Simulation summary

Formula & Space group & System & observed & Functional & Remark & Result \\
\hline
AlCu & Pm3̄m & - & - & EAM (force field) & - & relative total energy (C2/m phase taken as zero) 71.52 meV atom⁻¹ \\
ZnIn2Se4 & Ama2 & - & - & DFT-PBE & doubtful: it includes the strain energy of another functional's geometry & total-energy difference E − E(ordered I4̄) 11.02 meV atom⁻¹ \\
CN₂TeZn₆ & Pmn2₁ & +1.2% biaxial strain in the (100) plane & - & DFT-PBE & - & directionally averaged hole effective mass (harmonic mean) 0.387 m0; energy relative to the unstrained structure 1.001 meV atom⁻¹; mean in-plane normal stress in the tension-positive convention 0.668 GPa \\
rocksalt indium mononitride & Fm3̄m & - & InN (P63mc): volume 15.39 Å³/atom (diffraction) & rVV10 & - & mean atomic volume 13.4 Å3/atom \\
PbSSeZn & Pmm2 & - & - & DFT-PBEsol & - & unit-cell edge length a 4.081 Å; lattice parameter b 5.491 Å; cell parameter along the c axis 4.450 Å; density 6.388 g cm⁻³; average nearest-neighbour interatomic distance 2.555 Å \\
CdHf₄O₁₀Zn & Amm2 & - & - & MACE-MPA-0 (machine-learned potential) & - & lowest optical phonon frequency at Γ (imaginary shown as negative) 24.72 cm^-1 \\
C₄GeSn₅ & P3m1 & - & - & optB88-vdW & doubtful: it includes the strain energy of another functional's geometry & formation enthalpy 0.84 eV per atom \\
CdHgTe₃Zn & P3m1 & +1.6% uniaxial strain along [11-20] & - & Stillinger-Weber (force field) & - & energy relative to the unstrained structure 1.377 meV atom⁻¹; uniaxial stress (+ tensile, − compressive) 0.861 GPa \\
Ti2NbN3 & P-3m1 & -1.5% uniaxial strain along [0001] & - & BLYP & - & mean atomic volume 10.3 Å3/atom \\
GeSi₅W₃ & Imm2 & -0.8% biaxial strain in the (001) plane & - & DFT-PBE & - & energy relative to the unstrained structure 2.899 meV atom⁻¹; mean in-plane normal stress in the tension-positive convention -4.020 GPa \\
AlGaN₂ & P3m1 & -3.6% biaxial strain in the (0001) plane & - & HSE06@PBE & - & calculated lowest direct bandgap 3.940 eV \\
niobium(IV) oxide & I4₁/amd & at 6 GPa & NbO2 (I41/a) at ambient pressure: band gap 0.88 eV & rSCAN & - & calculated E_gap 0.00 eV \\